DFT results

With r2SCAN, we obtain for GeBi2Se2Te2 (R-3m) a volume per atom of 29 Å³ per atom.
With r2SCAN, we obtain for RuPt4NiSi4 (Amm2, orthorhombic) a largest Ru–ligand distance in the first coordination shell of 2.762 Å.
With r2SCAN, we obtain for Au2Co2TeO6 (C2/m) (+3% biaxial strain in the (010) plane) a largest Te–ligand distance in the first coordination shell of 1.990 Å and a strain along the (010) plane normal of -2.055 %.
With HSE06, we obtain for Ta2W2Cu (I4/mmm, tetragonal) a formation energy of 0.1 eV/atom.
Calculations on rhombohedral double perovskite Ba2BiTaO6 (+1.2% shear strain between [1-100] and [0001]) with PBEsol yield an electron band mass of 0.48 m_0.
Calculations on K2BaPtO4 (I-4m2, tetragonal) (-1% biaxial strain in the (001) plane) with r2SCAN yield a unit cell dimension a of 6.237 Å, a unit-cell parameter c of 7.048 Å, a density of 5.749 g/cm³, a mean nearest-neighbour distance of 2.222 Å, a minimum distance from K to its nearest neighbors of 2.488 Å and a largest K–ligand distance in the first coordination shell of 2.837 Å.
Calculations on C10H2F4O2Te (P-1, triclinic) with GAM (remark: doubtful: it includes the strain energy of another functional's geometry) yield a formation energy of -0.4 eV/atom.
With r2SCAN, we obtain for Be4RuGe (F-43m, cubic) a compression modulus of 172 GPa.
With r2SCAN+D3(BJ), we obtain for As4Se2S3 (C2/c, monoclinic) a formation energy of -0.1 eV/atom.
With r2SCAN, we obtain for AgCuIn (P-6m2, hexagonal) (at 6 GPa) a density of states within about 0.4 eV of the Fermi energy of 0.205 states/eV per atom.
With PBEsol, we obtain for TiVO4 (Pmn21) a volume per atom of 11 Å³ per atom.
With r2SCAN, we obtain for In4Ga2P5As (P3m1) (+1.5% uniaxial strain along [1-100]) an elastic strain energy of 1.638 meV/atom and a uniaxial stress σ (positive in tension) of 1.465 GPa.
With PBEsol, we obtain for RhIn2 (Pnma) (remark: doubtful: it relaxed to a cell whose proportions differ from the given one's by over 8%) a formation energy of -0.3 eV/atom.
With WC, we obtain for Sr4PSbICl (P-1, triclinic) (P-1 order) a computed band gap of 1.5 eV.
Calculations on ordered NbCoGe0.5Si0.5 (Pmc2_1, orthorhombic) with PET-OMat-S (machine-learned potential) yield a formation energy of -0.6 eV/atom.
With r2SCAN+D3(BJ), we obtain for C10H4F3NO2S (P2_1/c, monoclinic) (at 2 GPa) a unit cell dimension a of 5.756 Å, a unit-cell parameter b of 21.27 Å, a unit-cell parameter c of 8.325 Å, a density of 2.094 g/cm³, a mean nearest-neighbour distance of 1.264 Å and a minimum distance from F to its nearest neighbors of 1.345 Å. When C10H4F3NO2S (P21/c) is measured, a = 6.012 Å (single crystal, 120 K, single-crystal X-ray diffraction, on the paper's own axes).
Calculations on CuAl2O4 spinel (+1% uniaxial strain along [001]) with HSE12 yield a maximum site-projected spin moment of 0.802 Bohr magnetons.
Calculations on CaFeIrGe2 (I-4m2, tetragonal) with BLYP yield a density of states within about 0.2 eV of the Fermi energy of 0.674 states/eV per atom, a near-E_F spin polarization of -54.13 % and a maximum site-projected spin moment of 1.033 Bohr magnetons.
With LDA, we obtain for YSO (P1, triclinic) (Cm order with 64% unlike pairs) (remark: doubtful: it includes the strain energy of another functional's geometry) a relative energy taking the Cm atomic ordering with 82% unlike-species pairs as zero of 30.42 meV/atom.
Calculations on Ag2TiCl6 (R-3, rhombohedral) with r2SCAN+D3(BJ) (remark: doubtful) yield an electron band mass of 1.98 m_0.
Calculations on Zn7STe6 (I-4m2) with PBEsol yield a volume per atom of 27 Å³ per atom.
Calculations on CuGa4MnSe8 (R3m) with HSE06 yield a volume per atom of 22 Å³ per atom.
With MS1, we obtain for ordered Mg0.5Cd0.5S (P3m1, trigonal) a harmonic mean of the directional hole effective masses of 0.582 m_0.
With HSE06, we obtain for SrCaIrPtSn4 (Amm2, orthorhombic) (+1% biaxial strain in the (001) plane) a computed band gap of 0.0 eV.